| Compound | Space group | System | Functional | Remark | Volume [Å³/atom] | measured |
|---|---|---|---|---|---|---|
| Au<sub>2</sub>In<sub>3</sub>Pd | Cmmm | -1% biaxial strain in the (100) plane | PET-OMAD-S (machine-learned potential) | doubtful: it relaxed to a cell whose proportions differ from the given one's by over 8% | 20 | - |
| α-Si3N4 | P31c | -1% biaxial strain in the (11-20) plane | PET-OMAD-S (machine-learned potential) | - | 10 | unstrained Si3N4 (P31c): volume 10.49 Å³/atom (diffraction) |
| 3C-SiC | F-43m | - | SevenNet-0 (machine-learned potential) | - | 10 | volume 10.35 Å³/atom (diffraction) |
| Ag<sub>3</sub>As<sub>2</sub>Ca<sub>3</sub>P | P-6 | +1.2% biaxial strain in the (0001) plane | MACE-MPA-0 (machine-learned potential) | - | 22 | - |
| Co<sub>3</sub>Fe<sub>2</sub>Ni<sub>3</sub> | P4mm | - | PBEsol | - | 11 | - |
| ordered Ga<sub>0.5</sub>Al<sub>0.5</sub>N | Pmn2<sub>1</sub> | - | PET-OMat-S (machine-learned potential) | - | 11 | - |
| FeMnPt<sub>2</sub> | I-4m2 | - | PBEsol | - | 14 | - |
| cubic NNb | - | - | revPBE | - | 11 | volume 10.57 Å³/atom (diffraction) |
| Sr2HfSnO6 | P4/mmm | - | MACE-MPA-0 (machine-learned potential) | - | 14 | - |
| K | Im-3m | at 2 GPa | PET-MAD-S 1.6 (machine-learned potential) | - | 54 | K (Im-3m) at ambient pressure: volume 72.23 Å³/atom (78 K, diffraction) |
| Mg2Cd4Se3Te3 | P3m1 | at 6 GPa | PET-OMAD-S (machine-learned potential) | - | 27 | - |
| GeSi7 | P-4m2 | - | SCAN | - | 20 | - |
| InBP2 | P-4m2 | - | PET-OMat-S (machine-learned potential) | - | 18 | - |
| PtS<sub>4</sub>Ta | P2/m | - | PBE+D3(BJ) | - | 19 | - |
| zinc-blende InP | F-43m | - | r2SCAN | - | 26 | volume 25.41 Å³/atom (diffraction) |
| Bi2Sb2Se3Te3 | Cm | - | PBE+D3(BJ) | - | 30 | - |
| PtRu | P4/mmm | +0.8% biaxial strain in the (001) plane | LDA | - | 14 | - |
| Co<sub>6</sub>Ge<sub>6</sub>Zr | P6/mmm | - | r2SCAN | - | 13 | volume 13.32 Å³/atom (diffraction) |
| NbSi<sub>4</sub>V<sub>2</sub>Zr | Pmm2 | - | PBEsol | - | 15 | - |
| O<sub>3</sub>PbRb<sub>2</sub> | Cmcm | +1.6% uniaxial strain along [100] | PBEsol | - | 20 | unstrained O3PbRb2 (Cmc21): volume 20.34 Å³/atom (diffraction) |
| Br<sub>2</sub>Cr | P4<sub>2</sub>/mnm | - | vdW-DF-C09 | - | 24 | - |
| HfWN2 | P-6m2 | - | PET-OMat-S (machine-learned potential) | - | 11 | - |
| ferroelectric LiO<sub>3</sub>Ta | - | - | SevenNet-l3i5+D3(BJ) (machine-learned potential) | - | 11 | volume 10.56 Å³/atom (diffraction) |
| ordered Sr<sub>0.25</sub>Ca<sub>0.75</sub>Si<sub>2</sub> | C222 | -2.4% uniaxial strain along [010] | PET-OMat-S (machine-learned potential) | - | 21 | - |
| PbTiO2S | P4/mmm | - | vdW-DF-cx | - | 15 | - |
| HfZr3O8 | I-42m | at 3 GPa | r2SCAN | - | 11 | - |
| LaTiFe4Si4 | C2/m | +3% uniaxial strain along [010] | PBE | - | 15 | - |
| IrPtSi<sub>2</sub> | Pmn2<sub>1</sub> | - | PBE | - | 15 | - |
| Mg<sub>2</sub>O<sub>3</sub>Zn | P-3m1 | -1.6% biaxial strain in the (0001) plane | PET-OMat-S (machine-learned potential) | - | 10 | - |
| AsGa<sub>3</sub>PSb | P3m1 | - | PBEsol | - | 24 | - |
| Al<sub>2</sub>CuGd | R-3m | - | PBE+U | - | 19 | - |
| N<sub>2</sub>SiZn | R3m | - | SevenNet-l3i5 (machine-learned potential) | - | 11 | - |